Calculated properties

We ran r²SCAN+U on Ba2CrRuO6 (#166) and found that its cell volume per atom is 13 A^3/atom. We ran r2SCAN meta-GGA on berlinite-type gallium phosphate and found that its ρ is 3.55 g cm⁻³, its signed distance to the hull of all other phases (positive above) is -60 meV per atom and its cohesion energy is 5.24 eV atom⁻¹. In experiments on GaPO4 (P3121), the density is 3.57 g/cm³ (α-quartz homeotype, single crystal, 298 K). When Ba2Be2SbAs3 (Imm2) is calculated with GGA-PBE, the E_form is -0.6 eV atom⁻¹. We ran r2SCAN meta-GGA on ZnBe4O5 (Cmc21) and found that its K0 is 206 GPa. We ran r²SCAN+rVV10 on RbCrCl3 (#14) and found that its ρ is 3.16 g cm⁻³ and its cohesion energy is 3.54 eV atom⁻¹. We ran r²SCAN+rVV10 on cesium nitrate (#166) (ISPIN = 1) and found that its E_form is -1.1 eV atom⁻¹. As measured, CsNO3 (II, P31) has a formation enthalpy of -1.024 eV/atom (298 K). When Y6Co2Sn (#71) is calculated with r2SCAN meta-GGA, the maximum local moment m_max is 1.11 Bohr magnetons, the magnetisation μ0M is 0.01 T, the magnitude of the spin polarization at the Fermi level is 12 % and the FM stabilisation energy against the most favourable competing order is 3 meV per magnetic atom. When Ca2ScRh3 (#166) is calculated with GGA-PBE, the E_form is -0.5 eV atom⁻¹. We ran GGA-PBE on YFeH3 (#221) and found that its calculated E_gap is 0.0 eV. We ran r2SCAN meta-GGA on SrCu2ThS4 (#7) and found that its ρ is 5.83 g cm⁻³, its signed distance to the hull of all other phases (positive above) is 23 meV per atom and its cohesion energy is 4.98 eV atom⁻¹. When Rh2VAl (#225) is calculated with GGA-PBE, the E_form is -0.6 eV atom⁻¹. We ran GGA-PBE on VOF (Pmn21) and found that its shear modulus G is 64 GPa and its Young's modulus of elasticity is 168 GPa. We ran r2SCAN meta-GGA on SnRuS (#31) and found that its ρ is 7.70 g cm⁻³, its signed distance to the hull of all other phases (positive above) is 30 meV per atom, its cohesion energy is 4.57 eV atom⁻¹ and its total density of states (TDOS) at EF is 0.08 per eV per atom. When Li2YScO4 (I-4m2) is calculated with r²SCANh, the calculated smallest direct band-gap energy Eg,dir is 5.78 eV and the ρ is 3.86 g cm⁻³. We ran r2SCAN meta-GGA on GdPd3S4 (#223) and found that its E_form is -1.1 eV atom⁻¹. When LiCa2In (#63) is calculated with r2SCAN meta-GGA, the E_form is -0.3 eV atom⁻¹. When beta-manganese thiogallate is calculated with r2SCAN meta-GGA, the cell volume per atom is 22 A^3/atom. In experiments on MnGa2S4 (C2/c), the volume is 20.77 Å³/atom (diffraction). When Li5Co3As4 (#111) is calculated with r2SCAN meta-GGA, the maximum local moment m_max is 1.39 Bohr magnetons, the magnetisation μ0M is 0.18 T, the magnitude of the spin polarization at the Fermi level is 5 % and the FM stabilisation energy against the most favourable competing order is 7 meV per magnetic atom. We ran r2SCAN meta-GGA on Rb2NaGdCl6 (I4/m) and found that its E_form is -2.4 eV atom⁻¹. We ran r2SCAN meta-GGA on Mn4Co3Al (#160) and found that its ρ is 7.25 g cm⁻³, its cohesion energy is 4.09 eV atom⁻¹ and its total density of states (TDOS) at EF is 0.35 per eV per atom. When Li4MgF6 (C2) is calculated with r2SCAN meta-GGA, the E_form is -3.3 eV atom⁻¹. When Ti9V3Ga4 (#155) is calculated with GGA-PBEsol, the net magnetization is 0.0 Bohr magnetons per atom. We ran HSE06 hybrid DFT on RbMn3O6 (#63) and found that its calculated E_gap is 2.1 eV. When LaNi2AsN (#63) is calculated with r2SCAN meta-GGA, the shear modulus G is 79 GPa and the Young's modulus of elasticity is 200 GPa.